First-principles data

Calculations on niobium(V) bromide (#2) with PBE0 yield a lattice constant a of 7.269 Å, a lattice constant b of 7.838 Å, a lattice constant c of 10.215 Å, a cell angle α of 110.08 degrees, a cell angle β of 90.52 degrees and a cell angle γ of 116.25 degrees.
With LAK, we obtain for orthorhombic BaBr2 (Pnma) (on the r2SCAN+rVV10 structure) a theoretical least direct gap of 4.82 eV.
Calculations on BFe₂O₁₂P₃ (#176) with HSE06+D3 yield a formation energy of -2.24 eV/atom.
Calculations on theta-Al₁₃Fe₄ (#12) with BLYP yield a longitudinal speed of sound of 7.13 km/s, a transverse speed of sound of 4.14 km/s and a Debye temperature of 556 K.
Calculations on gadolinium hexaboride (#221) with HSE06+D3 yield a bulk modulus of 190 GPa. In the lab, it shows a bulk modulus of 190 GPa (single crystal, 298 K, X-ray compression).
With r2SCAN+rVV10, we obtain for CsSe₃YZn (#63) a lattice constant a of 4.129 Å, a lattice constant b of 15.784 Å and a lattice constant c of 10.908 Å. Experiment gives it a = 4.141, b = 15.815, c = 10.928 Å (153 K, diffraction, on the paper's own axes).
With PBE+D3, we obtain for Ce7Ni3 (P63mc) (remark: it relaxed far from the starting structure) a volume of 22.2 Å³/atom.
Calculations on Ru2TiSi (Fm-3m) with HSEsol yield a formation energy of -1.21 eV/atom.
With PET-OMATPES (a learned potential that was trained on r2SCAN), at its own relaxed structure and not DFT's, we obtain for Ir₃La (#166) a volume of 18.6 Å³/atom.
Calculations on α-disodium molybdate with GGA-PBE yield a volume of 14.0 Å³/atom. In experiments on it, the volume is 13.50 Å³/atom (298 K, diffraction).
Calculations on LuN (Fm-3m) with GGA-PBEsol yield a volume of 13.0 Å³/atom. As measured, it has a volume of 13.53 Å³/atom (diffraction).
With revTPSS, we obtain for bcc vanadium metal an isotropic shear modulus of 35.2 GPa, an isotropic Young's modulus of 99.6 GPa, an isotropic Poisson's ratio of 0.416, an elastic constant C11 of 284 GPa, an elastic constant C12 of 155 GPa and an elastic constant C13 of 155 GPa. In the lab, it shows a shear modulus of 46.7 GPa (A2), a Young's modulus of 136 GPa, a Poisson's ratio of 0.37 (bcc, polycrystal, powder-sintered, textured), a C11 of 229 GPa (bcc) and a C12 of 119 GPa (single crystal, 300 K).
With r2SCAN+rVV10, we obtain for Mn7SiO12 (I41/acd) a volume of 10.3 Å³/atom. In experiments on it, the volume is 10.33 Å³/atom (diffraction).
With vdW-DF-cx, we obtain for monazite-type lanthanum orthovanadate a lattice constant a of 6.684 Å, a lattice constant b of 7.255 Å, a lattice constant c of 8.352 Å and a cell angle β of 125.76 degrees. Experimentally, it has b = 7.281, c = 6.722 Å (monoclinic (monazite type), powder, P21/n setting, XRD reference data, on the paper's own axes).
With MS2, we obtain for dimorphite (tetraarsenic trisulfide) (#62) an isotropic shear modulus of 2.52 GPa, an isotropic Young's modulus of 6.38 GPa, an isotropic Poisson's ratio of 0.266, an elastic constant C11 of 8.5 GPa, an elastic constant C12 of 3.4 GPa and an elastic constant C13 of 4.0 GPa.
With SCAN, we obtain for V2GeC (P63/mmc) (remark: the same as without the splitting, since it is a metal in SCAN) a highest phonon at Γ with LO-TO splitting of 675 cm⁻¹.